We ran PBE on LaNi2Ge2 (I4/mmm) and found that its E_f is -0.69 eV per atom.
We ran HSE06@PBE on Li3Ta2NbO9 (P-3m1) and found that its calculated VBM–CBM gap is 3.79 eV.
We ran LDA on hcp Ni (under uniaxial strain of +1.6% in the [1-100] direction) and found that its net magnetic moment μ is 0.65 μ_B/atom. In the lab, unstrained Ni (fcc, Fm-3m) shows a saturation moment per atom of 0.61 μB (298 K).
We ran MACE-MPA-0 (machine-learned potential) on PbTiSe3 (Amm2) and found that its E_f is -0.71 eV per atom.
When rutile (TiO2) is calculated with PBE, the directional harmonic mean hole mass ⟨1/m_h*⟩⁻¹ is 2.865 m_e. In experiments on TiO2 (anatase, I41/amd), the hole mass is 0.8 m_e.
When ScBiO3 (R32) is calculated with PBEsol, the volume is 13.9 Å3/atom. As measured, ScBiO3 (C2) has a volume of 13.73 Å³/atom (diffraction).
When Ga3SbS4 (I4/mmm) (-1.5% (001) biaxial strain) is calculated with r2SCAN, the volume is 19.4 Å3/atom.
We ran r2SCAN on Sr2CrHfO6 (Fm-3m) and found that its mass density is 6.714 g/cc, its average nearest-neighbour interatomic distance is 2.104 angstrom, its a-axis length is 7.917 angstrom and its average nearest-neighbor distance at the 6-coordinate Hf site is 2.045 angstrom.
We ran PBE on Ta3SnS6 (P63/mcm) (under biaxial strain of -3% in the (0001) plane, other dimensions fixed) and found that its DOS within ~0.4 eV of E_F is 0.275 states/eV per atom, its elastic strain energy is 27.32 meV/atom and its mean in-plane stress (negative in compression) is -7.052 GPa.
We ran r2SCAN on LiAuSb (F-43m) (+3% uniaxial strain along [110]) and found that its volume is 21.7 Å3/atom.
When tetragonal PbTiO3 (P4mm) is calculated with GLLB-SC, the calculated VBM–CBM gap is 3.42 eV.
When MgZnO2 (P3m1) is calculated with LDA, the lowest zone-centre optic mode frequency (negative when imaginary) is 134.5 cm⁻¹ and the average high-frequency dielectric constant is 3.711.
When ferroelectric LiTaO3 (R3c) (under biaxial strain of +2.4% in the (0001) plane, other dimensions fixed) is calculated with GLLB-SC, the average electron effective mass is 1.25 m_e.
We ran PBEsol on TiNbCl6 (Fm-3m) (at 4 GPa) and found that its DOS within ~0.2 eV of E_F is 0.536 states/eV per atom.
We ran WC on RuFeSe4 (P2/m) (remark: without LO-TO splitting) and found that its highest optical phonon frequency at Γ is 309 cm⁻¹.
When ScGe2SbTe5 (P3m1) (under biaxial strain of -3% in the (0001) plane, other dimensions fixed) is calculated with HSE06 (remark: doubtful: the step to a band edge, which was taken from another method's bands, may not hold here), the calculated VBM–CBM gap is 0.46 eV.